Calculated properties

Co3NiSi8 (space group Pm-3m), at 16 GPa by DFT (PBE) → cell volume per atom 11.9 Å3/atom
zinc-blende gallium nitride, uniaxially strained by +1.6% along [001] by DFT (PBE) → cell volume per atom 11.8 Å3/atom; vs measured: unstrained GaN (P63mc): volume = 11.52 Å³/atom (diffraction)
C15 ZrZn2 (space group Fd-3m, cubic) by MACE-MPA-0 (machine-learned potential) → cell volume per atom 16.7 Å3/atom; vs measured: volume = 16.86 Å³/atom (diffraction)
Sr2ZrSnO6 (space group Amm2) by MACE-MPA-0 (machine-learned potential) → cell volume per atom 14.3 Å3/atom